monoclinic Cu2S3Si, ε_[001] = +3.6%, uniaxial by r²SCAN -> cell parameter a 6.323 angstrom, b 10.96 angstrom, c lattice constant 6.515 angstrom, crystallographic density D_x 3.934 g/cm³, average nearest-neighbour interatomic distance 2.184 angstrom, shortest center-to-vertex distance in the S coordination polyhedron 2.101 angstrom; vs observed: Cu2S3Si (low-temperature form, Cc): a = 5.29, c = 10.156 Å (298 K, on the paper's own axes); unstrained Cu2S3Si (monoclinic, Cc): density = 3.9 g/cm³ (low-temperature modification, experimental density)
PtSb2Zr6 [P-62m], (11-20) in-plane biaxial strain of +1.2% by r²SCAN -> cell parameter a 7.901 angstrom, c lattice constant 3.759 angstrom, crystallographic density D_x 8.145 g/cm³, average nearest-neighbour interatomic distance 2.880 angstrom, shortest center-to-vertex distance in the Sb coordination polyhedron 2.987 angstrom, maximum first-shell bond length around antimony 3.055 angstrom
Sn2PbGeSe2Te2 [Pm], +1.6% biaxial strain in the (001) plane by r2SCAN+rVV10 -> cell parameter a 4.748 angstrom, b 4.315 angstrom, c lattice constant 11.71 angstrom, crystallographic density D_x 6.441 g/cm³, average nearest-neighbour interatomic distance 2.762 angstrom, shortest center-to-vertex distance in the Te coordination polyhedron 2.719 angstrom
CuNaS [P-6m2] by r²SCAN -> cell parameter a 3.883 angstrom, c lattice constant 4.119 angstrom, crystallographic density D_x 3.661 g/cm³, average nearest-neighbour interatomic distance 2.509 angstrom
ordered In0.25Ga0.75P0.75As0.25 [P3m1] by r²SCAN -> cell parameter a 3.959 angstrom, c lattice constant 13.09 angstrom, crystallographic density D_x 4.596 g/cm³, average nearest-neighbour interatomic distance 2.401 angstrom
ordered Rb0.5K0.5NaS [P4mm] by r²SCAN -> cell parameter a 4.642 angstrom, c lattice constant 7.479 angstrom, crystallographic density D_x 2.418 g/cm³, average nearest-neighbour interatomic distance 2.959 angstrom, mean separation ⟨d⟩ between sulfur and its 4 closest neighbors 2.804 angstrom
LiRbSe2Zn [I-4m2] by r²SCAN -> cell parameter a 4.148 angstrom, c lattice constant 14.16 angstrom, crystallographic density D_x 4.303 g/cm³, average nearest-neighbour interatomic distance 2.737 angstrom, mean separation ⟨d⟩ between zinc and its 4 closest neighbors 2.518 angstrom
ordered FrCs1.5Rb0.5H3 [Cm] by r²SCAN -> cell parameter a 23.36 angstrom, b 4.494 angstrom, c lattice constant 7.800 angstrom, crystallographic density D_x 4.028 g/cm³, average nearest-neighbour interatomic distance 3.135 angstrom, β angle of the conventional unit cell 109.4 °
Cd4SSe3 [P3m1] by r²SCAN -> cell parameter a 4.295 angstrom, c lattice constant 14.01 angstrom, crystallographic density D_x 5.333 g/cm³, average nearest-neighbour interatomic distance 2.612 angstrom
BeCd2O3 [Imm2] by HSE06 -> cell parameter a 3.169 angstrom, b 9.842 angstrom, c lattice constant 4.759 angstrom, crystallographic density D_x 6.306 g/cm³, average nearest-neighbour interatomic distance 1.837 angstrom, shortest center-to-vertex distance in the O coordination polyhedron 1.615 angstrom
HfNi4Si4Ta [Cmmm] by r²SCAN -> cell parameter a 5.149 angstrom, b 9.793 angstrom, c lattice constant 5.146 angstrom, crystallographic density D_x 9.044 g/cm³, average nearest-neighbour interatomic distance 2.352 angstrom, shortest center-to-vertex distance in the Ta coordination polyhedron 2.817 angstrom
silver metagermanate (Ag2GeO3) [P2_12_12_1] by HSE06 -> cell parameter a 4.650 angstrom, b 7.197 angstrom, c lattice constant 10.54 angstrom, crystallographic density D_x 6.333 g/cm³, average nearest-neighbour interatomic distance 1.910 angstrom, mean separation ⟨d⟩ between silver and its 2 closest neighbors 2.259 angstrom; vs observed: a = 4.631, b = 7.139, c = 10.408 Å (X-ray powder diffraction, on the paper's own axes)
LaLuO6Y2 [P3m1], (0001) in-plane biaxial strain of -1% by r²SCAN -> cell parameter a 3.673 angstrom, c lattice constant 11.91 angstrom, crystallographic density D_x 7.012 g/cm³, average nearest-neighbour interatomic distance 2.285 angstrom, shortest center-to-vertex distance in the O coordination polyhedron 2.195 angstrom, maximum first-shell bond length around oxygen 3.201 angstrom
CdGeLi2Se2Te2 [Fmm2], (010) in-plane biaxial strain of +1% by HSE06 -> cell parameter a 8.482 angstrom, b 8.672 angstrom, c lattice constant 12.22 angstrom, crystallographic density D_x 4.522 g/cm³, average nearest-neighbour interatomic distance 2.522 angstrom, shortest center-to-vertex distance in the Cd coordination polyhedron 2.750 angstrom
ordered Sc0.5In0.5N [P4/nmm], (001) in-plane biaxial strain of +0.75% by r²SCAN -> cell parameter a 3.270 angstrom, c lattice constant 9.125 angstrom, crystallographic density D_x 6.392 g/cm³, average nearest-neighbour interatomic distance 2.245 angstrom, shortest center-to-vertex distance in the N coordination polyhedron 2.194 angstrom, maximum first-shell bond length around nitrogen 2.325 angstrom
ordered In0.6Al0.4As [R3m], pressure: 2 GPa by HSE06 -> cell parameter a 4.155 angstrom, c lattice constant 51.03 angstrom, crystallographic density D_x 5.047 g/cm³, average nearest-neighbour interatomic distance 2.516 angstrom, shortest center-to-vertex distance in the As coordination polyhedron 2.429 angstrom, maximum first-shell bond length around arsenic 2.623 angstrom
CdCu2GeSeTe3 [Cm], (001) in-plane biaxial strain of +1.5% by r²SCAN -> cell parameter a 8.722 angstrom, b 8.742 angstrom, c lattice constant 7.194 angstrom, crystallographic density D_x 5.843 g/cm³, average nearest-neighbour interatomic distance 2.526 angstrom, shortest center-to-vertex distance in the Te coordination polyhedron 2.573 angstrom
ordered Sr0.5Ca0.5S [R-3m], (10-10) in-plane biaxial strain of +2% by r²SCAN -> cell parameter a 4.135 angstrom, c lattice constant 20.78 angstrom, crystallographic density D_x 3.056 g/cm³, average nearest-neighbour interatomic distance 2.914 angstrom, shortest center-to-vertex distance in the S coordination polyhedron 2.886 angstrom, maximum first-shell bond length around sulfur 3.027 angstrom
ordered GaP0.5As0.25Sb0.25 [Pmm2] by HSE06 -> cell parameter a 4.018 angstrom, b 8.044 angstrom, c lattice constant 5.685 angstrom, crystallographic density D_x 4.858 g/cm³, average nearest-neighbour interatomic distance 2.432 angstrom, mean separation ⟨d⟩ between gallium and its 4 closest neighbors 2.464 angstrom
ordered TlGaS1.5Te0.5 [P3m1], pressure: 1.5 GPa by r2SCAN+D3(BJ) -> cell parameter a 3.862 angstrom, c lattice constant 15.89 angstrom, crystallographic density D_x 6.249 g/cm³, average nearest-neighbour interatomic distance 2.536 angstrom, shortest center-to-vertex distance in the Ga coordination polyhedron 2.414 angstrom, maximum first-shell bond length around gallium 2.604 angstrom
ordered Hf0.5Zr0.5STe [P-3m1], (0001) in-plane biaxial strain of +1% by r2SCAN+rVV10 -> cell parameter a 3.832 angstrom, c lattice constant 12.66 angstrom, crystallographic density D_x 6.075 g/cm³, average nearest-neighbour interatomic distance 2.732 angstrom, shortest center-to-vertex distance in the Hf coordination polyhedron 2.858 angstrom, maximum first-shell bond length around hafnium 2.858 angstrom
Bi3O4Se2Y [Amm2], (001) in-plane biaxial strain of -0.5% by r²SCAN -> cell parameter a 5.447 angstrom, b 5.447 angstrom, c lattice constant 12.28 angstrom, crystallographic density D_x 8.548 g/cm³, average nearest-neighbour interatomic distance 2.459 angstrom, shortest center-to-vertex distance in the Se coordination polyhedron 3.180 angstrom
Al3MnRh2 [P4/mmm], (001) in-plane biaxial strain of -0.75% by r²SCAN -> cell parameter a 2.902 angstrom, c lattice constant 9.448 angstrom, crystallographic density D_x 7.131 g/cm³, average nearest-neighbour interatomic distance 2.576 angstrom, shortest center-to-vertex distance in the Mn coordination polyhedron 2.628 angstrom, maximum first-shell bond length around manganese 2.628 angstrom
BeZnS2 [P-4m2] by r²SCAN -> cell parameter a 3.610 angstrom, c lattice constant 5.186 angstrom, crystallographic density D_x 3.404 g/cm³, average nearest-neighbour interatomic distance 2.184 angstrom, shortest center-to-vertex distance in the Zn coordination polyhedron 2.307 angstrom, maximum first-shell bond length around zinc 2.307 angstrom
Co2Fe3 [C2/m], (001) in-plane biaxial strain of +2.4% by r²SCAN -> cell parameter a 11.97 angstrom, b 4.103 angstrom, c lattice constant 2.435 angstrom, crystallographic density D_x 8.015 g/cm³, average nearest-neighbour interatomic distance 2.435 angstrom, shortest center-to-vertex distance in the Fe coordination polyhedron 2.435 angstrom
GeClBr [C2/m], at 4 GPa by r2SCAN+rVV10 -> cell parameter a 11.33 angstrom, b 3.784 angstrom, c lattice constant 6.944 angstrom, crystallographic density D_x 4.270 g/cm³, average nearest-neighbour interatomic distance 2.508 angstrom, shortest center-to-vertex distance in the Br coordination polyhedron 2.678 angstrom
scheelite-type SrMoO4 [I41/a] by r²SCAN -> cell parameter a 5.411 angstrom, c lattice constant 11.98 angstrom, crystallographic density D_x 4.686 g/cm³, average nearest-neighbour interatomic distance 1.909 angstrom, mean separation ⟨d⟩ between strontium and its 8 closest neighbors 2.598 angstrom; vs observed: a = 5.403, c = 12.041 Å (powder XRD), density = 4.701 g/cm³ (tetragonal, 298 K)
AgAl3CuPt [Pmm2] by r²SCAN -> cell parameter a 4.137 angstrom, b 4.141 angstrom, c lattice constant 5.987 angstrom, crystallographic density D_x 7.243 g/cm³, average nearest-neighbour interatomic distance 2.507 angstrom
AlBN2 [P-4m2] by r²SCAN -> cell parameter a 2.797 angstrom, c lattice constant 8.200 angstrom, crystallographic density D_x 3.406 g/cm³, average nearest-neighbour interatomic distance 1.713 angstrom, shortest center-to-vertex distance in the N coordination polyhedron 1.643 angstrom, maximum first-shell bond length around nitrogen 1.836 angstrom
orthorhombic magnesium silicon nitride, (001) in-plane biaxial strain of -0.8% by r²SCAN -> cell parameter a 5.230 angstrom, b 6.402 angstrom, c lattice constant 5.007 angstrom, crystallographic density D_x 3.186 g/cm³, average nearest-neighbour interatomic distance 1.816 angstrom, shortest center-to-vertex distance in the Si coordination polyhedron 1.729 angstrom; vs observed: MgSiN2 (Pna21): a = 5.282, b = 6.459, c = 4.986 Å (293 K, powder XRD, on the paper's own axes); unstrained MgSiN2 (Pna21): density = 3140 kg/m³, or 3.14 g/cm³ (ceramic, 300 K)
AuNi5Sn6 [R-3] by r²SCAN -> cell parameter a 6.965 angstrom, c lattice constant 15.33 angstrom, crystallographic density D_x 9.304 g/cm³, average nearest-neighbour interatomic distance 2.553 angstrom, shortest center-to-vertex distance in the Ni coordination polyhedron 2.535 angstrom, maximum first-shell bond length around nickel 2.742 angstrom
O8Se3Te [Ama2] by r2SCAN+D3(BJ) -> cell parameter a 5.136 angstrom, b 11.88 angstrom, c lattice constant 11.82 angstrom, crystallographic density D_x 4.533 g/cm³, average nearest-neighbour interatomic distance 1.718 angstrom, shortest center-to-vertex distance in the Se coordination polyhedron 1.635 angstrom